trigonal MoSbF6 [P-3] by DFT-PBEsol (remark: not the ground state; doubtful: the cells may be in different spin or electronic states, so their differences needn't come from the stated change) -> net magnetic moment 0.3 μB/atom
SrCaPb [Pnma], +3.6% shear strain between [010] and [001] by DFT-PBEsol (remark: doubtful: the gap is so narrow that the bands may be inverted) -> hole mass (harmonic mean over directions) 0.204 m_e
monoclinic C7H6N2 [P21] by HSE06+D3 -> mean electron effective mass 2.76 m_e
monoclinic SnSiO3 [P2/c] by DFT-PBEsol -> lowest optical phonon at the zone centre (negative if imaginary) 34.32 cm⁻¹, mean electronic relative permittivity 4.018, long-wavelength refractive index (mean over directions) 2.005
C8H6N2S6 [P21/c] by HSE06+D3 -> calculated smallest direct gap 1.469 eV
tetragonal HfAuGeSi [P4/nmm] by WC -> density of states within about 0.2 eV of the Fermi level 0.420 states/eV per atom
α-CF4 [C2/c], at 1.5 GPa by rVV10 -> mean electron effective mass 0.66 m_e
NbMoCo4 [F-43m] by DFT (r2SCAN) -> formation energy 0.1 eV/atom
tetragonal Cs2AgGeBr5Cl [I4mm], at the lattice parameters of Cs2AgPbBr5Cl by OFR2 -> calculated band gap 0.0 eV
tetragonal MoAu4 [I4/mmm] by PBEsol+D3(BJ)-ATM -> volume 16 Å³/atom
monoclinic Fe2Ir3 [C2/m], up-up-down magnetic order by hybrid DFT (HSE06) -> net magnetic moment 0.5 μB/atom
hexagonal Ru9Rh [P-6m2] by DFT-PBEsol -> density of states within about 0.2 eV of the Fermi level 0.841 states/eV per atom
tetragonal SiC (silicon carbide) [P-4m2] by DFT-PBEsol -> density of states within about 0.2 eV of the Fermi level 0.209 states/eV per atom
Ti2InN MAX phase by hybrid DFT (HSE06) -> calculated band gap 0.0 eV; vs experiment: band gap = 0 eV (Cr2AlC type, a metal, no gap)
orthorhombic Sn3HfO8 [C222] by DFT (r2SCAN) -> shear modulus (Hill average) 52.23 GPa, Young's modulus (Hill average) 142.4 GPa, Poisson's ratio (Hill average) 0.363, longitudinal speed of sound in a polycrystal 6.037 km/s, transverse speed of sound in a polycrystal 2.798 km/s
monoclinic FrRbK2Cl4 [P2/m] by DFT-PBEsol -> static dielectric constant 6
cubic TiMnCoSn [F-43m] by hybrid DFT (HSE06) -> volume 14 Å³/atom
cubic WCd6 [Fm-3m] by DFT (r2SCAN) -> volume 21 Å³/atom
MgCdZn4O6 [P3], +1.5% biaxial strain in the (0001) plane by DFT (r2SCAN) -> calculated band gap 1.4 eV
hexagonal CoCu15 [P-6m2] by HSE12s -> density of states within about 0.4 eV of the Fermi level 0.233 states/eV per atom, spin polarisation near the Fermi level -2.44 %, largest spin moment on one atom 2.124 μB
orthorhombic KCO2H [Cmcm] by DFT (r2SCAN) -> volume 14 Å³/atom
hexagonal Ti4InAs3 [P63/mmc] by DFT-PBEsol -> volume 18 Å³/atom
InGa3As3P [R3m] by DFT (r2SCAN) -> volume 24 Å³/atom
tetragonal Hg2Zn5Te7 [I-4m2] by DFT (r2SCAN) -> volume 30 Å³/atom
orthorhombic CrNi3As2 [Ibam], at the lattice parameters of CrPd3As2 by DFT (r2SCAN) -> mean distance to the nearest neighbour 2.483 Å, mean distance from the Ni site to its first shell of neighbours 2.627 Å
cubic AgTlVF6 [F-43m], -3% equibiaxial strain in (111) by DFT-PBEsol -> spin polarisation near the Fermi level 100 %, largest spin moment on one atom 0.967 μB, energy relative to the unstrained cell 2.526 meV/atom, mean in-plane stress, positive in tension -0.691 GPa
tetragonal In2CrO6 [I-42m], at the lattice parameters of In2MoO6 by DFT (r2SCAN) -> elastic constant C33 206.0 GPa, elastic constant C44 23.88 GPa, Poisson's ratio (Hill average) 0.348, longitudinal speed of sound in a polycrystal 5.674 km/s, transverse speed of sound in a polycrystal 2.739 km/s, elastic Debye temperature 390.5 K
Fe2PtCu2Ni2 [C2/m] by EAM (force field) (remark: without LO-TO splitting) -> highest zone-center phonon frequency 278 cm-1
open-framework silicon (Si24), +3.38% [010]/[100] shear strain by hybrid DFT (HSE06) -> calculated smallest direct gap 1.097 eV, energy relative to the unstrained cell 4.179 meV/atom, shear stress 1.833 GPa; vs experiment: unstrained Si (Cmcm): smallest direct gap = 1.51 eV (single crystal, optical absorption)
orthorhombic FeCo2Ni5 [Cmmm] by EAM (force field) -> volume 11 Å³/atom
trigonal Ti2WMoCo8 [P3m1], P = 3 GPa by DFT (r2SCAN) -> density of states within about 0.4 eV of the Fermi level 1.076 states/eV per atom, spin polarisation near the Fermi level -31.57 %, largest spin moment on one atom 1.624 μB
hexagonal Zr6CrSb2 [P-62m], -1% uniaxial strain parallel to [1-100] by DFT-PBEsol -> density of states within about 0.2 eV of the Fermi level 0.887 states/eV per atom, energy relative to the unstrained cell 0.726 meV/atom, uniaxial stress, positive in tension -1.139 GPa